Computed values

Q: What does DFT-LDA give for SrRu2O6 in P-31m, #162 (-1.5% biaxial strain parallel to (0001)) (remark: without LO-TO splitting)?
A: The highest zone-center phonon frequency is 662 cm-1.
In experiments on unstrained SrRu2O6 (layered hexagonal, Ru honeycomb, P-31m), the highest zone-centre phonon is 632.5 cm⁻¹ (powder, 300 K, polarized Raman).